1. tetragonal BaTiO3 (space group P4mm): GGA-PBEsol V/N 12.8 Å^3/atom [observed: volume = 12.81 Å³/atom (298 K, diffraction)]
2. Zr3SiO8 (space group Immm): r²SCAN V/N 11.5 Å^3/atom
3. GaAlAs2 (space group Cm): PET-MAD-S 1.6 (machine-learned potential) V/N 22.9 Å^3/atom
4. Ti2CoCu (space group P4/mmm), -1% (100) biaxial strain: SevenNet-0 (machine-learned potential) V/N 13.7 Å^3/atom
5. cubic perovskite lead metastannate: SCAN V/N 13.4 Å^3/atom [observed: PbSnO3 (Fd-3m): volume = 15.39 Å³/atom (diffraction)]
6. TaW2 (space group Fmmm), uniaxial strain ∥ [001]: +2.4%: EAM (force field) V/N 16.6 Å^3/atom
7. Ta2O5 (tantala) (space group Cm), uniaxial strain ∥ [001]: +3%: MACE-MPA-0+D3(BJ) (machine-learned potential) V/N 13.2 Å^3/atom [observed: unstrained Ta2O5 (Pmmm): volume = 12.73 Å³/atom (diffraction)]
8. La3ScO6 (space group Pm): SevenNet-l3i5 (machine-learned potential) V/N 15.9 Å^3/atom
9. cubic perovskite STO, uniaxial strain ∥ [001]: +3%: GGA-PBE V/N 12.5 Å^3/atom [observed: unstrained SrTiO3 (Pm-3m): volume = 11.91 Å³/atom (diffraction)]
10. PtPdNi2Ge4 (space group Pm), +1% (001) biaxial strain: r²SCAN V/N 15.0 Å^3/atom
11. ZrSi4GeN8 (space group I-4), -0.8% (001) biaxial strain: r²SCAN V/N 10.7 Å^3/atom
12. NiCuAl (space group P3m1), +2.4% biaxial strain in the (10-10) plane: EAM (force field) V/N 13.4 Å^3/atom
13. MgZnO2 (space group P4/mmm), uniaxial strain ∥ [110]: -3%: GGA-PBE V/N 9.8 Å^3/atom
14. Hf4CN3 (space group Cmmm), +2% (100) biaxial strain: PET-OMAD-S (machine-learned potential) V/N 11.9 Å^3/atom
15. GaBAsP (space group R3m), uniaxial strain ∥ [1-100]: +1.5%: LDA V/N 16.6 Å^3/atom
16. Hf2Ti3N5 (space group C2/m), -2.4% (001) biaxial strain: WC V/N 10.0 Å^3/atom
17. HfSnO4 (space group R-3m): PET-OMat-S (machine-learned potential) V/N 11.1 Å^3/atom
18. LaSnPd2 (space group P4/mmm): PET-MAD-S 1.6 (machine-learned potential) V/N 21.4 Å^3/atom
19. CsCl-type MgAg, pressurized to 4 GPa: r2SCAN+rVV10 V/N 16.9 Å^3/atom [observed: MgAg (Pm-3m) at ambient pressure: volume = 18.00 Å³/atom (diffraction)]
20. HfV3Si8 (space group Amm2), uniaxial strain ∥ [001]: +0.75%: GGA-PBEsol V/N 13.6 Å^3/atom
21. Hg2O (mercurous oxide) (space group Pn-3m): PET-OMat-S (machine-learned potential) V/N 24.6 Å^3/atom
22. Ti2O3 (titanium sesquioxide) (space group R-3m), pressurized to 3 GPa: PBE+U V/N 19.7 Å^3/atom [observed: Ti2O3 (R-3c) at ambient pressure: volume = 10.44 Å³/atom (diffraction)]
23. Pb (space group Fd-3m), at 1.5 GPa: PET-OMAD-S (machine-learned potential) V/N 39.5 Å^3/atom [observed: Pb (Fm-3m) at ambient pressure: volume = 30.33 Å³/atom (diffraction)]
24. cristobalite-type boron phosphate (space group I-4), +1.5% (001) biaxial strain: MACE-MPA-0+D3(BJ) (machine-learned potential) V/N 10.8 Å^3/atom [observed: unstrained BPO4 (I-4): volume = 10.38 Å³/atom (diffraction)]